Calculated properties

| Formula | Space group | System | Method | Result | lab value |
|---|---|---|---|---|---|
| rock-salt RbF | Fm-3m | - | PBE | Hill-averaged Poisson ratio 0.274; aggregate compressional wave velocity VP 3.393 km/s; transverse acoustic velocity vT in polycrystalline form 1.894 km/s; Debye temperature from elastic constants 218.7 K | Poisson's ratio = 0.299 (NaCl structure, polycrystal, 298 K, Voigt-Reuss-Hill average of single-crystal constants, from single-crystal elastic constants), longitudinal speed of sound = 3.416 km/s (rock salt, 295 K, Hill average of single-crystal constants, ultrasonic pulse), transverse speed of sound = 1.82 km/s (rock salt, polycrystal), Debye temperature = 216 K (NaCl structure, 298 K, from Debye-Waller factors, X-ray/neutron diffraction or Mossbauer) |
| B1 strontium selenide | - | - | PBE | Hill-averaged Poisson ratio 0.230; aggregate compressional wave velocity VP 4.180 km/s; transverse acoustic velocity vT in polycrystalline form 2.474 km/s; Debye temperature from elastic constants 259.2 K | - |
| cubic SrF2 | Fm-3m | - | r2SCAN+rVV10 | Hill-averaged Poisson ratio 0.302; aggregate compressional wave velocity VP 5.384 km/s; transverse acoustic velocity vT in polycrystalline form 2.868 km/s; Debye temperature from elastic constants 378.2 K | Poisson's ratio = 0.29 (cubic, 293 K, polycrystal average from single-crystal data), longitudinal speed of sound = 5.228 km/s (260 K, Hill average of single-crystal elastic constants), transverse speed of sound = 2.856 km/s (fluorite, 295 K, Hill average of single-crystal constants, ultrasonic pulse), Debye temperature = 380 K (from elastic constants, ultrasonic elastic constants at low temperature) |
| cubic MgAuSb | F-43m | - | PBEsol | Hill-averaged Poisson ratio 0.343; aggregate compressional wave velocity VP 3.722 km/s; transverse acoustic velocity vT in polycrystalline form 1.822 km/s; Debye temperature from elastic constants 216.2 K | - |
| rock-salt cesium chloride | Fm-3m | - | PET-OMAD-S (machine-learned potential) | Hill-averaged Poisson ratio 0.304; aggregate compressional wave velocity VP 2.612 km/s; transverse acoustic velocity vT in polycrystalline form 1.385 km/s; Debye temperature from elastic constants 133.8 K | CsCl (CsCl structure, Pm-3m): transverse speed of sound = 1.585 km/s (polycrystal, derived from elastic constants and density, VRH average); CsCl (CsCl type, Pm-3m): Poisson's ratio = 0.266 (298 K, Hill average from single-crystal constants, ultrasonic pulse), longitudinal speed of sound = 2.82 km/s (286 K, Hill average from single-crystal constants, ultrasonic pulse); CsCl (Pm-3m): Debye temperature = 175 K |
| rock-salt potassium chloride | Fm-3m | - | PBE | Hill-averaged Poisson ratio 0.263; aggregate compressional wave velocity VP 3.890 km/s; transverse acoustic velocity vT in polycrystalline form 2.205 km/s; Debye temperature from elastic constants 228.7 K | Poisson's ratio = 0.27 (cubic, polycrystal, 293 K), longitudinal speed of sound = 3.933 km/s (rock salt, 295 K, Hill average from single-crystal elastic constants, ultrasonic pulse), transverse speed of sound = 2.19 km/s (isotropic average), Debye temperature = 227 K (from elastic constants at ordinary temperatures) |
| B1 barium sulfide | - | biaxially strained by -1% in the (001) plane | PBEsol | Hill-averaged Poisson ratio 0.274; aggregate compressional wave velocity VP 4.375 km/s; transverse acoustic velocity vT in polycrystalline form 2.441 km/s; Debye temperature from elastic constants 256.6 K | - |
| zinc-blende aluminum arsenide | F-43m | - | PET-OMAD-S (machine-learned potential) | Hill-averaged Poisson ratio 0.270; aggregate compressional wave velocity VP 5.613 km/s; transverse acoustic velocity vT in polycrystalline form 3.152 km/s; Debye temperature from elastic constants 367.8 K | Poisson's ratio = 0.3 (zincblende), longitudinal speed of sound = 5.7 km/s (approximate, derived from GaAs/AlAs superlattice line frequencies with elastic model, along growth axis, Raman folded acoustic phonons), Debye temperature = 416 K (single crystal) |
| B3 beryllium telluride | - | - | PBEsol | Hill-averaged Poisson ratio 0.225; aggregate compressional wave velocity VP 4.724 km/s; transverse acoustic velocity vT in polycrystalline form 2.815 km/s; Debye temperature from elastic constants 330.6 K | - |
| B1 strontium sulfide | - | - | PBE | Hill-averaged Poisson ratio 0.228; aggregate compressional wave velocity VP 5.072 km/s; transverse acoustic velocity vT in polycrystalline form 3.012 km/s; Debye temperature from elastic constants 327.6 K | - |
| rock-salt scandium nitride | Fm-3m | - | PBE | Hill-averaged Poisson ratio 0.190; aggregate compressional wave velocity VP 9.763 km/s; transverse acoustic velocity vT in polycrystalline form 6.042 km/s; Debye temperature from elastic constants 879.6 K | Debye temperature = 721 K |
| orthorhombic TiTaW2 | Cmm2 | - | PBEsol | Hill-averaged Poisson ratio 0.349; aggregate compressional wave velocity VP 4.612 km/s; transverse acoustic velocity vT in polycrystalline form 2.224 km/s; Debye temperature from elastic constants 294.0 K | - |
| clausthalite (lead selenide) | - | - | LDA | Hill-averaged Poisson ratio 0.272; aggregate compressional wave velocity VP 3.419 km/s; transverse acoustic velocity vT in polycrystalline form 1.914 km/s; Debye temperature from elastic constants 210.1 K | Poisson's ratio = 0.291 (isotropic average of measured elastic constants), longitudinal speed of sound = 3220 m/s, or 3.22 km/s (NaCl type), transverse speed of sound = 1750 m/s (300 K, ultrasonic pulse-echo), Debye temperature = 138 K (200 K, calorimetric) |
| cubic boron antimonide | F-43m | - | PBEsol | Hill-averaged Poisson ratio 0.178; hardness (Vickers, empirical estimate) 13.06 GPa; aggregate compressional wave velocity VP 5.984 km/s; transverse acoustic velocity vT in polycrystalline form 3.744 km/s; Debye temperature from elastic constants 470.0 K | - |
| rock-salt BaTe | Fm-3m | +1% biaxial strain in the (001) plane | PBEsol | Hill-averaged Poisson ratio 0.254; aggregate compressional wave velocity VP 3.210 km/s; transverse acoustic velocity vT in polycrystalline form 1.843 km/s; Debye temperature from elastic constants 174.4 K | - |
| rock-salt lithium fluoride | - | - | PBE | Hill-averaged Poisson ratio 0.217; aggregate compressional wave velocity VP 7.218 km/s; transverse acoustic velocity vT in polycrystalline form 4.341 km/s; Debye temperature from elastic constants 705.3 K | Poisson's ratio = 0.214, longitudinal speed of sound = 7.323 km/s (isotropic speed), transverse speed of sound = 4.29 km/s (298 K), Debye temperature = 730 K (calorimetric, near 0 K, from T^3 law) |